Calculated properties

Crystal & Symmetry & Case & Method & Volume [Å³/atom] & lab value \\
\hline
tetragonal ordered AlAs$_{0.4}$Sb$_{0.6}$ & I$\bar{4}$m2, no. 119 & biaxially strained by -2% in the (001) plane & DFT (PBEsol) & 26 & - \\
tetragonal Ir-In-Al compound Ir$_3$In$_2$Al & P4/mmm, no. 123 & - & r2SCAN-L & 16 & - \\
tetragonal WMoGa$_2$O$_8$F$_2$ & P$\bar{4}$m2, no. 115 & - & hybrid DFT (HSE06) & 13 & - \\
CrB-type NbB & - & - & r2SCAN+SOC & 11 & volume 11.39 Å³/atom (diffraction) \\
KNaLiVTe4 & I-4 & - & WC & 33 & - \\
tetragonal ZrAlC$_2$ (zirconium aluminum carbide) & P4/mmm, no. 123 & - & PET-OMAD-S (machine-learned potential) & 12 & - \\
tetragonal Mg-Au-Ag compound Mg$_3$Au$_2$Ag & P4/mmm, no. 123 & - & hybrid DFT (HSE06) & 18 & - \\
monoclinic Al$_4$InAs$_2$Sb$_3$ & Cm, no. 8 & [010] axis strained uniaxially by -2% & hybrid DFT (HSE06) & 27 & - \\